Simulation summary

r²SCAN+rVV10 gives Ag1 Al1 Hg6 Te8(001) (space group P-42m) a surface energy per unit area of 0.24 J m⁻². r2SCAN meta-GGA gives Ag7 Al1 F27 Fe3 Mg7 O3 (space group P3) a shear modulus of elasticity of 37 GPa and a modulus of elasticity in tension of 97 GPa. r²SCAN+U predicts that CuCr2O4 (space group I41/amd) has a maximum local magnetic moment of 2.42 μB, a Js of 0.82 T and an energy by which FM order is favored over the best competing order of -90 meV per magnetic atom. When CuCr2O4 (I41/amd) is measured, the ordered moment is 2.61 μB (for Cr, the total of its ferrimagnetic and antiferromagnetic components, at 2 K, by neutron diffraction, on a powder) and the saturation moment per atom is 0.071 μB (tetragonally distorted normal spinel). DD-r²SCANH predicts that scandium fluoride (space group P-3m1) has an offset of the lowest direct gap above the band gap computed with DD-r²SCANH of 0.04 eV. r²SCAN+rVV10 gives Ag1 Br3 Co1 (space group R3c) a maximum local magnetic moment of 2.52 μB, a Js of 0.00 T and an energy by which FM order is favored over the best competing order of -75 meV per magnetic atom. r2SCAN meta-GGA predicts that B2 N2 Nb5 (space group Cmmm) has a volume per atom of 12.1 Å3/atom. r²SCAN+rVV10 gives tellurium monoxide (space group P2_1) a volume per atom of 21.0 Å3/atom. DFT (PBEsol) predicts that Co3 Fe4 Ni1(100) (space group Im-3m) has a surface energy per unit area of 2.79 J m⁻². r2SCAN meta-GGA predicts that Ag3 Ga1 Se4 Sr1 (space group Pnma) has a magnetic moment per atom of 0.00 μ_B/atom. PBEsol+DMFT at 600 K with a fixed double counting, paramagnetic predicts that Ti4Mo2Mn7 (space group R-3m) (double counting: fixed, bands: pbesol, kelvin: 600) has a DMFT gap in the paramagnetic phase of 0.0 eV, a ratio of the DMFT effective mass to the band mass of 1.43, a Sommerfeld constant per formula unit calculated within DMFT of 69.6 mJ/(mol K²), a maximum persistent local magnetic moment along one axis in the paramagnetic state (DMFT) of 0.45 μB and a maximum DMFT instantaneous local moment √⟨m_z²⟩ of 2.03 μB. BEEF-vdW predicts that Al1 Li1 Rh2 (space group Fm-3m) (compare: mixture) has an energy of formation ΔEf at the BEEF-vdW level of -0.675 eV atom⁻¹, a Bayesian error estimate for the energy of formation (BEEF-vdW) of 0.119 eV atom⁻¹, an ensemble error estimate for the energy with respect to the mixture of competing phases of 27 meV/atom and a fraction of the ensemble in which it is lower in energy than the mixture of competing phases of 30 %. r2SCAN meta-GGA gives Co2 Ga3 Ge2 Mn1 (space group R-3m) a formation energy per atom of -0.04 eV atom⁻¹.